DFT results

formula & symmetry & system & functional & result & measured \\
\hline
Pd$_{2}$SiGe & Pmc2$_{1}$, no. 26 & (0 1 0)-oriented surface, 12.3 Å thick & PBEsol & work function Φ 4.39 eV & - \\
SnBiSbTe$_{4}$ & R3m, no. 160 & - & HSE03 & calculated electronic band gap 0.41 eV & - \\
Ga$_{2}$Al$_{2}$GeO$_{8}$ & C2/m, no. 12 & neutral copper in an interstitial position, simulation box of 26 atoms & PBE & maximum host-atom displacement Δr$_{max}$ 0.155 Å & - \\
rock-salt LiCl & Fm-3m & Pb substituting for Li, 1 in 16 & LDA & total spin magnetic moment of the cell 1 μ_B; largest atomic spin magnetic moment 0.194 μ_B & - \\
low quartz (SiO$_{2}$) & - & (0001)-oriented surface, 10.9 Å thick & HSEsol & calculated direct band gap 5.413 eV & bulk SiO2 (P42/mnm): optical gap 8.75 eV (single crystal, 290 K, optical absorption threshold) \\
Pb$_{3}$ZrSn$_{2}$O$_{9}$ & Amm2, no. 38 & - & MACE-MPA-0 (machine-learned potential) & Γ-point frequency of the computational cell's topmost phonon branch 707.5 1/cm & - \\
Ti$_{2}$CoNiSi$_{2}$ & Pmn2$_{1}$, no. 31 & hafnium on the titanium site (site 2 of 2), 25% Hf substitution & MS2 & electronic DOS in a window of about ±0.4 eV centered on the Fermi energy 0.602 states/eV per atom & - \\
Bi$_{4}$Te$_{5}$S & - & nanosheet & PBE & mixing enthalpy ΔH$_{mix}$ with respect to Bi$_{2}$Te$_{3}$ and Bi$_{2}$S$_{3}$ in the same 2D structure 16.80 meV/atom & - \\
AlNb2 & P63/mmc & - & PBEsol & electronic DOS in a window of about ±0.2 eV centered on the Fermi energy 0.745 states/eV per atom & - \\
InS & - & nanosheet & LDA & electron affinity (EA) 3.89 eV & - \\
CuCrBr$_{4}$ & P2/m, no. 10 & - & r2SCAN+rVV10 & net magnetization 0.50 Bohr magnetons per atom & - \\
InGa$_{4}$P$_{5}$ & Cm, no. 8 & - & r²SCAN & average volume per atom 21.2 A^3/atom & - \\
RuCoNi & P3m1, no. 156 & (11-20)-oriented surface, 5.1 Å thick & r²SCAN & calculated electronic band gap 0.00 eV & - \\
Mg$_{2}$CdZnO$_{4}$ & Pm, no. 6 & neutral magnesium vacancy (site 2 of 2), biaxially strained by +0.8% in the (001) plane (ordered-cell indices), supercell of 32 atoms & PBEsol & calculated largest energy gap near the Fermi level 1.488 eV; calculated energy gap between occupied and unoccupied states 0.000 eV & - \\
Zr$_{3}$Ta$_{4}$C$_{7}$ & C2/m, no. 12 & - & rev-vdW-DF2 & electronic DOS in a window of about ±0.4 eV centered on the Fermi energy 0.285 states/eV per atom & - \\
Hf$_{6}$NiSb$_{2}$ & P31m, no. 157 & - & PBE & unit cell dimension a 7.715 Å; c 3.631 Å & - \\